LaLuH2O2S2 (space group Pm)
functional: GGA-PBEsol
volume: 16 Å³ per atom

Co3Ni (space group P6_3/mmc), uniaxially strained by -2.4% along [1-100]
functional: GGA-PBEsol
volume: 10 Å³ per atom

Ag3Cu5 (space group P2/m), -1.5% biaxial strain in the (001) plane
functional: r²SCAN
volume: 14 Å³ per atom

Al2Ti (space group Pmmn), +0.75% (001) biaxial strain
functional: r²SCAN
volume: 17 Å³ per atom
measured: unstrained Al2Ti (Cmmm): volume 16.09 Å³/atom (diffraction)

BaCu2Se4 (space group I4_1/a)
functional: GGA-PBEsol
volume: 26 Å³ per atom

CaInNiO4 (space group P2_12_12_1)
functional: PBE+U
volume: 14 Å³ per atom

ordered LiTa0.75Nb0.25O3 (space group Im-3m)
functional: GGA-PBEsol
volume: 12 Å³ per atom

Au4HfMg3 (space group P4/mmm)
functional: GGA-PBEsol
volume: 18 Å³ per atom

ordered Al0.625Ga0.375P0.5As0.5 (space group P1)
functional: r²SCAN
volume: 17 Å³ per atom

HfN4Ti2V (space group R3m), -3% (0001) biaxial strain
functional: r²SCAN
volume: 9 Å³ per atom

GeSi3Sn2 (space group P3m1)
functional: r²SCAN
volume: 25 Å³ per atom

Ag2F5In (space group Cmcm), +1% (010) biaxial strain
functional: r²SCAN
volume: 17 Å³ per atom

ordered Mo0.5W0.5Co2Ni (space group Cmmm), +2.4% (010) biaxial strain
functional: GGA-PBEsol
volume: 12 Å³ per atom

CuO (space group Cmce), +1% uniaxial strain along [100]
functional: r²SCAN
volume: 10 Å³ per atom
measured: unstrained CuO (C2/c): volume 10.13 Å³/atom (diffraction)

CdH6Sr2 (space group I4/mmm)
functional: SevenNet-l3i5 (machine-learned potential)
remark: doubtful: it relaxed to a cell whose proportions differ from the given one's by over 8%
volume: 13 Å³ per atom

Al5Ni2Zr (space group I4/mmm)
functional: GGA-PBEsol
volume: 14 Å³ per atom

Ge2Mn (space group C2/m)
functional: r²SCAN
remark: doubtful
volume: 15 Å³ per atom

OPb (space group F-43m)
functional: optB88-vdW
volume: 23 Å³ per atom
measured: OPb (P4/nmm): volume 19.67 Å³/atom (182 K, diffraction)

α-AgSbS2 (space group C2/c), started as Cc
functional: LDA
volume: 22 Å³ per atom
measured: volume 23.17 Å³/atom (diffraction)

AsIn3Te4Zn (space group P1), P1 atomic arrangement with 44% mixed pairs
functional: HSE
volume: 33 Å³ per atom

AsNi5Ti (space group P4/mmm)
functional: SevenNet-0 (machine-learned potential)
volume: 12 Å³ per atom

Cr3Fe2O8 (space group R3m)
functional: optB88-vdW
volume: 11 Å³ per atom

TaNb2Mo8 (space group C2/m)
functional: GGA-PBEsol
volume: 16 Å³ per atom

HfMoO5 (space group Amm2), 2 GPa
functional: GGA-PBEsol
volume: 14 Å³ per atom